* hexagonal Zr3O [#182]: DFT (LDA) average volume per atom 17.1 Å^3/atom; vs experiment: Zr3O (R-3c): volume 17.83 Å³/atom (diffraction)